Q: What does r²SCAN give for PrAsTe (#62)?
A: The modulus of rigidity (G) is 40 GPa and the Young's modulus is 100 GPa.

Task: estimate the HSE06 result for MgZn7O8 (#8).
Answer: formation energy per atom -1.69 eV atom⁻¹

Task: estimate the r²SCAN result for Zr2CuGeSi3 (#63).
Answer: density ρ 5.86 g/cm^3, ΔE vs. competing phases 14 meV/atom, cohesive energy 5.32 eV atom⁻¹ and density of states at the Fermi energy 0.27 per eV per atom

Q: What does r²SCAN+rVV10 give for Al4SiO8 (#12)?
A: The modulus of rigidity (G) is 120 GPa and the Young's modulus is 301 GPa.

Task: estimate the linear response in r²SCAN result for BaCd (#221).
Answer: electron-phonon mass enhancement parameter λ at the r2SCAN level 0.46

Task: estimate the r²SCAN result for the Fe13Co3(101) surface (#123).
Answer: specific surface energy 2.61 J/m²

Q: What does DD-r²SCANH with spin-orbit coupling give for Mg2RuH6 (#225)?
A: The theoretical Eg is 5.17 eV.

Task: estimate the Meep, on r²SCAN result for Sc4CSb2 (#139).
Answer: WGP extinction ratio at 365 nm 29.0 dB and wire grid polarizer transmission (365 nm) 65 %

Task: estimate the PBEsol result for TiTa8 (#139).
Answer: density ρ 15.77 g/cm^3, ΔE vs. competing phases 23 meV/atom and density of states at the Fermi energy 1.50 per eV per atom

Task: estimate the r²SCAN, with independent particles result for ThCr2Si2 (#139).
Answer: imaginary refractive index k of the film at 248 nm 2.31 and film n at 248 nm 2.10

Task: estimate the r²SCAN result for monoclinic BiScO3.
Answer: high-frequency dielectric constant ε∞ (r2SCAN) 5.27

Task: estimate the r²SCAN+rVV10 result for BaCaHf2O6 (#107).
Answer: net magnetic moment μ 0.00 Bohr magnetons per atom

Q: What does r²SCAN+rVV10 give for the Cd2ZnTe3(132) surface (#44)?
A: The specific surface energy is 0.39 J/m².

Q: What does PBEsol+U, on the structure from r²SCAN+U give for LiNiCoF6 (#102)?
A: The high-frequency relative permittivity is 3.05.

Q: What does r²SCAN give for the (011) surface of Pb3SiO8 (Immm)?
A: The specific surface energy is 0.58 J/m².

Task: estimate the r²SCAN result for alpha-Co (#194).
Answer: largest atom-resolved magnetic moment 1.89 Bohr magnetons, saturation magnetization 1.92 T, unsigned degree of spin polarisation at EF 68 % and energy gain of the FM state over the most stable alternative spin configuration 141 meV per magnetic atom
Experimentally, it has an ordered moment of 1.71 μB (powder, for Co) and a saturation magnetisation of 1.8 T (hcp).

Task: estimate the r²SCAN result for HoFe2B2 (#139).
Answer: modulus of rigidity (G) 96 GPa and Young's modulus 236 GPa

Q: What does Boltzmann equation in r²SCAN, with Cs's mass set to 39.1 give for CsPt2Se3 (R-3m) (temperature: 300, mass of: Cs, mass: 39.1)?
A: The orientation-averaged phonon thermal conductivity at room temperature from the Boltzmann transport equation using r²SCAN and a modified mass for one element is 3.03 W/(m K), the phonon thermal conductivity κph in the highest-κ direction at room temperature, from the Boltzmann equation with r2SCAN and a modified mass for one element is 4.17 W/(m K), the κ_lat along the lowest-conductivity axis (T = 300 K, BTE, r²SCAN, mass of one atomic species changed) is 0.76 W/(m K), the κ_lat anisotropy ratio (max/min) at room temperature from the r2SCAN phonon BTE with mass substitution on a single element is 5.51, the orientationally averaged lattice thermal conductivity κl at room temperature with monoisotopic elements and mass substitution on one species (Peierls–Boltzmann equation, r2SCAN) is 3.09 W/(m K) and the average frequency-normalised phonon broadening at room temperature from Boltzmann transport in r2SCAN with a modified mass for one element is 1.02 %.

Q: What does r²SCAN+rVV10 give for SrAsBr (P4/nmm)?
A: The mean atomic volume is 26.4 A^3/atom.

Task: estimate the HSE06 result for Bi2Te2O7 (#12).
Answer: net magnetic moment μ 0.00 Bohr magnetons per atom

Task: estimate the Boltzmann equation in r²SCAN result for CuTaO3 (#12) (temperature: 300).
Answer: Tr(κL)/3 at room temperature from DFT (r2SCAN) and the Boltzmann transport equation 3.09 W/(m K), lattice thermal conductivity along the least conductive direction at room temperature (BTE, r2SCAN) 1.80 W/(m K), ratio of maximum to minimum directional lattice thermal conductivity at room temperature from the Boltzmann transport equation with the r2SCAN functional 2.75, r2SCAN Boltzmann-equation mean phonon linewidth relative to frequency at room temperature 3.18 % and wave-like tunneling fraction of the lattice thermal conductivity at room temperature from the Boltzmann transport equation with r2SCAN 10.12 %

Q: What does AMSET without the carriers' screening of phonons (r²SCAN's bands fitted to HSE06's, with spin-orbit coupling) give for ZnInPS (R3m)?
A: The fraction of electron scattering due to polar phonons in the pure crystal at 600 K is 98 %, the AMSET n-type PF_best/PF_worst at 600 K and the optimal doping for the best axis is 1.1, the AMSET-calculated best-axis power factor (PF) at 600 K, maximized over electron concentration is 5.2 μW/(cm K²), the σ (AMSET, ne = 10¹⁹ cm⁻³, T = 600 K) is 162 S/cm and the μe (n = 10¹⁹ cm⁻³, 600 K, AMSET) is 101 cm²/Vs.

Q: What does r²SCAN give for MgGa2N2 (#166)?
A: The largest eigenvalue of κ_lat (r2SCAN, phonon BTE, T = 300 K) is 23.09 W/(m K).

Task: estimate the hybrid HSE06, at 300 K with vibrations result for CuAu-type InGaAs2.
Answer: HSE06 volume at room temperature including vibrational effects 25.76 A^3/atom

Task: estimate the HSE06 result for YSb(PO4)2 (I-4m2).
Answer: theoretical Eg 5.22 eV

Task: estimate the r²SCAN+U result for Na5Co3F12 (P-1).
Answer: modulus of rigidity (G) 24 GPa and Young's modulus 63 GPa

Q: What does perturbation theory (r²SCAN) give for AgZnGaSe3 (C2221) (temperature: 900, bands: hse06, carriers: electrons, doping: 19)?
A: The electronic relative permittivity εel provided to AMSET is 7.4.

Q: What does Boltzmann equation in r²SCAN, with Mg's mass set to 63.5 give for chalcopyrite MgSiAs2 (temperature: 300, mass of: Mg, mass: 63.5)?
A: The relative coherence contribution to the lattice thermal conductivity at room temperature (BTE, r2SCAN, one element's mass changed) is 1.07 %, the relative weight of four-phonon processes in the scattering of heat-conducting phonons at room temperature after changing the mass of one atomic species (r2SCAN Boltzmann transport) is 8.5 %, the mean free path above which phonons carry half of the heat at room temperature (Boltzmann transport equation, r²SCAN, altered mass for one element) is 189.1 nm, the lattice thermal conductivity along the a axis at room temperature from the Boltzmann transport equation in r2SCAN with the atomic mass of one element changed is 13.77 W/(m K), the κL along b at room temperature (r2SCAN, phonon BTE, modified mass for one element) is 13.77 W/(m K) and the lattice thermal conductivity along the c axis at room temperature (BTE, r2SCAN, one element's mass modified) is 12.57 W/(m K).

Task: estimate the r²SCAN+rVV10 result for the Rb2N2Cl(111) surface (#12).
Answer: specific surface energy 0.19 J/m²

Task: estimate the r²SCAN result for Sc4IrIn3 (Im-3m).
Answer: formation energy per atom -0.61 eV atom⁻¹

Task: estimate the r²SCAN+rVV10 result for Sb3Te2 (#166).
Answer: formation energy per atom 0.01 eV atom⁻¹

Q: What does r²SCAN give for LaAu (#63)?
A: The formation energy per atom is -0.90 eV atom⁻¹.